Simulation summary

Al$_4$FeNi$_3$ (No. 123), (100)-plane biaxial strain: +2.4%, cell clamped out of plane by r2SCAN meta-GGA → density of states within about 0.2 eV of the Fermi energy 0.581 states/eV per atom, strain energy 16.00 meV/atom, half-trace of the in-plane stress tensor (compression negative) 8.639 GPa
STeTl (No. 63), 4.5 GPa by HSE06 hybrid DFT (remark: doubtful: it relaxed to a cell whose proportions differ from the given one's by over 8%) → atomic volume 25.1 Å3/atom
W$_2$Zr$_3$ (No. 139) by DFT (PBEsol) → ΔE$_f$ 0.18 eV/atom
C$_2$HfSc$_2$ (No. 71) by rev-vdW-DF2 → atomic volume 15.1 Å3/atom
Pt$_2$S$_6$SeSn$_2$Te (No. 8) by r²SCAN+D3(BJ) → theoretical density 6.315 g cm⁻³, mean nearest-neighbour distance 2.454 Å, lattice constant a 11.52 Å, lattice parameter b 7.387 Å, lattice constant c 8.515 Å, conventional-cell β 131.8 deg
L12 Al$_3$Ta by SCAN → atomic volume 15.6 Å3/atom [experimental value: Al3Ta (I4/mmm): volume 15.75 Å³/atom (293 K, diffraction)]
Cu$_2$S$_3$Si (No. 44), (010)-plane biaxial strain: -2.25%, cell clamped out of plane by MACE-MPA-0 (machine-learned potential) → strain energy 10.69 meV/atom, half-trace of the in-plane stress tensor (compression negative) -4.536 GPa
CaO$_5$SnTi (No. 15) by DFT (PBEsol) → ⟨ε$_∞$⟩ 5.055, long-wavelength refractive index n$_∞$ averaged over polarisation directions 2.248